NaAlTe2 (space group I4/mcm)
functional: DD-RSH-CAM with spin-orbit coupling
calculated DD-RSH-CAM direct–fundamental gap difference Eg,dir − Eg: 0.10 eV

NaLu2CuO4 (space group P-3m1)
functional: r2SCAN meta-GGA
average volume per atom: 13.7 Å³/atom

δ′-Ti2N (space group I41/amd)
functional: r2SCAN meta-GGA
minimum over directions of the r2SCAN phonon-limited resistivity ρ at 300 K: 34.96 μΩ·cm
ρ_max/ρ_min over crystal directions in r2SCAN: 1.32
ρph(77 K) from Ziman's formula with r2SCAN: 3.94 μΩ·cm
phonon-limited temperature coefficient of resistivity α (300 K): 0.42 % per K
r2SCAN Drude scattering time τ at 300 K: 13.4 fs
r2SCAN plasma frequency: 3.09 eV

Li4ZnO3 (space group I-4m2)
functional: r2SCAN+rVV10
total magnetic moment per atom: 0.00 μB per atom

Pb2ZnO2I2 (space group C2/m)
functional: r2SCAN+rVV10
mass per unit volume: 7.61 g cm⁻³
formation energy with respect to competing phases: 52 meV per atom
cohesive energy Ec: 3.49 eV atom⁻¹

SrAlSi (space group P-6m2)
functional: r2SCAN meta-GGA
r2SCAN logarithmically averaged phonon energy ħω_log: 13.7 meV
λL (clean limit, r2SCAN): 65 nm
intrinsic coherence length ξ0 from r²SCAN: 100 nm
spread of SC gap Δ(k) over the FS, r2SCAN: 62 %
λ⟨ω²⟩ (r2SCAN): 236 meV²

Dy2O2Te (dysprosium oxytelluride) (space group C2/c)
functional: HSE06 hybrid DFT
remark: 4f levels left out
calculated band-gap energy: 2.14 eV

YbAg (space group Pm-3m)
functional: DFT (PBEsol)
direction-averaged CLTE (PBEsol, full QHA, T = 300 K): 20.3 10⁻⁶/K
PBEsol percentage of the other modes' thermal expansion cancelled at 300 K by phonons that stiffen on expansion: 1 %

ZrSiS (space group P4/nmm)
functional: anisotropic Eliashberg theory in PBEsol
critical temperature within the anisotropic Migdal–Eliashberg formalism: 0.0 K

Sr2H2IBr (space group P4mm)
functional: G0W0 from r2SCAN (with r2SCAN's spin-orbit coupling added)
calculated minimum direct band gap (G0W0+SOC): 5.68 eV
calculated energy difference between the lowest direct and fundamental quasiparticle gaps (G₀W₀ including spin–orbit coupling): 0.11 eV

C15 Laves phase BaPd2 (space group Fd-3m)
functional: r2SCAN, from the optical spectrum
plasma frequency ωp of the free electrons: 2.00 eV

ThTe2 (thorium ditelluride) (space group P4/nmm)
functional: r2SCAN+rVV10
calculated minimum vertical gap between the valence and conduction bands: 0.31 eV

Na2BeCl4 (space group Pmn21)
functional: r2SCAN meta-GGA
remark: relaxed again to an a axis 11% shorter than its try's
hydrostatic piezoelectric charge coefficient: 3.1 pC/N
minimum principal piezoelectric strain coefficient for a field along the polar axis: -7.5 pC/N
maximum shear piezoelectric coefficient: 14.5 pC/N
maximum thickness-shear electromechanical coupling coefficient k²: 3.6 %

CaAu2 (space group P6/mmm), wavelength: 633, thickness: 10
functional: DFT (PBEsol)
lowest plasma energy ħω_p over all polarisations: 5.00 eV
spectral reflectance at 633 nm: 59 %
−Re(ε)/Im(ε) at a wavelength of 633 nm: 0.58
L*: 82
CIELAB a*: -7
b* color value (+ yellow, − blue): 22

Mg2PtO4 (space group Imma), temperature: 300
functional: Boltzmann equation in r2SCAN
average lattice thermal conductivity at 300 K from the Boltzmann transport equation with r2SCAN: 43.33 W/(m·K)

Cs3VSe4 (space group I-43m)
functional: r2SCAN+rVV10
calculated band-gap energy: 1.68 eV

AcGaO3 (space group Cm)
functional: r2SCAN+rVV10
calculated band-gap energy: 2.81 eV

Cu2NiMnO6 (space group R3)
functional: r2SCAN+U
total magnetic moment per atom: 0.10 μB per atom

Heusler Pd2TiSn
functional: r2SCAN, for the best-conducting or the mean polarisation
remark: above a zero of ε1 at 0.67 eV that is too damped to count
energy of the lowest-lying plasmon mode for the most conducting or the mean polarization: 13.27 eV

NaLiNb2O6 (space group Pc)
functional: r2SCAN meta-GGA
hydrostatic piezoelectric charge coefficient: 16.0 pC/N
maximum shear piezoelectric coefficient: 138.2 pC/N
maximum thickness-shear electromechanical coupling coefficient k²: 64.1 %

Sb2O3 (antimony trioxide) (space group P21/m)
functional: HSE06+D3
average volume per atom: 16.1 Å³/atom
measured: Sb2O3 (Fd-3m): volume 17.34 Å³/atom (diffraction)

SeO2 (selenium dioxide) (space group P41212)
functional: r2SCAN+rVV10
total magnetic moment per atom: 0.00 μB per atom

WFeP (space group Pnma)
functional: DFT (PBE)
total magnetic moment per atom: 0.00 μB per atom

RbLiPb2Te3 (space group R3m)
functional: r2SCAN meta-GGA
calculated band-gap energy: 1.79 eV

YOBr2 (space group C2/m)
functional: r2SCAN+rVV10 with independent particles and HSE06's gap, at 589 nm
birefringence at 589 nm (if below the direct band gap): 0.424
index of refraction at λ = 589 nm (if hν is below the direct bandgap): 2.05

SnTa2Se4 (space group R-3m)
functional: r2SCAN+rVV10
average volume per atom: 22.8 Å³/atom

KAu2 (space group Fd-3m)
functional: r2SCAN meta-GGA
electrical resistivity of a square nanowire 8 nm wide at 300 K (r2SCAN): 47.0 μΩ·cm

CuSbS2 (space group Cmc21)
functional: r2SCAN meta-GGA
ion-clamped dielectric constant: 11.08
minimum optical phonon frequency at q = 0: 42 cm⁻¹
highest Γ-point phonon frequency including LO–TO splitting: 344 cm⁻¹

Hf2Si (space group I4/mcm), compare: elements
functional: DFT-LDA
DFT-LDA atomic volume: 17.68 Å³/atom
LDA formation energy: -0.791 eV atom⁻¹
measured: formation enthalpy -188.3 kJ/mol

Li8BaAu (space group Pmmm)
functional: r2SCAN+rVV10
frequency of the highest optical mode at q = 0 neglecting LO–TO splitting: 385 cm⁻¹
lowest optical phonon frequency: 32 cm⁻¹
ν(Ba) for oscillation in unison with its own images: 55 cm⁻¹

Zr6BiSb (space group Pm-3)
functional: r2SCAN meta-GGA
E_f: -0.37 eV atom⁻¹

BiI2Br (space group Pnma)
functional: r2SCAN+D4
average volume per atom: 41.8 Å³/atom